First-principles data

cubic Os4EuSb12 in Im-3
functional: LAK
volume: 25 Å³ per atom

ZnTe
functional: optB88-vdW
longitudinal sound velocity: 3.67 km s⁻¹
transverse acoustic velocity: 1.99 km s⁻¹
Debye temperature θD: 213 K
measured: longitudinal speed of sound 3.8 km/s (298 K), Debye temperature 225 K (from low-temperature elastic constants, on a single crystal)

pyrite FeS2 in Pa-3
functional: vdW-DF2
spin moment at the Fe site: 0.00 Bohr magnetons

brownmillerite Co2Sr2O5 in Ima2
functional: revTPSS
spin moment at the Co site: 2.50 Bohr magnetons
spin moment at the O site: 0.31 Bohr magnetons
measured: ordered moment 3.12 μB (for Co, give or take 0.13, the larger of two, on the octahedral site, at 10 K, by neutron diffraction, on a powder)

Ni2Mo3O8 in P63mc
functional: vdW-DF2
lattice parameter along the a axis: 5.894 angstrom
lattice parameter c: 10.152 angstrom
measured: a = 5.747, c = 9.863 Å (15 K, neutron powder diffraction)

tetragonal WEuO4 in I41/a
functional: r2SCAN0
total magnetic moment per atom: 1.2 μ_B/atom

cubic CoSe2 in Pa-3
functional: PBE+U
volume: 18 Å³ per atom
measured: volume 16.76 Å³/atom (diffraction)

cubic Laves phase Al2Y
functional: PBE0
lattice parameter along the a axis: 7.855 angstrom
measured: a = 7.86 Å (MgCu2 type (C15))

monoclinic AlNa3F6 in P21/c
functional: PBEsol
εs: 7
measured: static permittivity 8.13 (cryolite)

orthorhombic ZrGeTe4 in Cmc21
functional: optB86b-vdW
volume: 30 Å³ per atom
measured: volume 29.04 Å³/atom (150 K, diffraction)

spinel Co3S4
functional: PBE
lattice parameter along the a axis: 9.298 angstrom
measured: a = 9.38 Å (D7_2)

zincochromite (Cr2ZnO4)
functional: r2SCAN
formation energy per atom: -2.3 eV/atom
measured: formation enthalpy -1554 kJ/mol, or -2.3008 eV/atom (298 K)

CaB6 in Pm-3m
functional: revPBE
K0: 144 GPa
measured: bulk modulus 170 GPa (powder, synchrotron XRD in a diamond anvil cell at room temperature)

monoclinic CuF2 in P21/c
functional: BLYP
formation energy per atom: -1.6 eV/atom
measured: formation enthalpy -131.2 kcal/mol (298 K)

Heusler Mn2VAl in Fm-3m
functional: RPBE
total magnetic moment per atom: 0.5 μ_B/atom
measured: saturation moment per atom 0.455 μB (L2_1)

CuH in P63mc
functional: BLYP
volume: 9 Å³ per atom
measured: volume 8.36 Å³/atom (diffraction)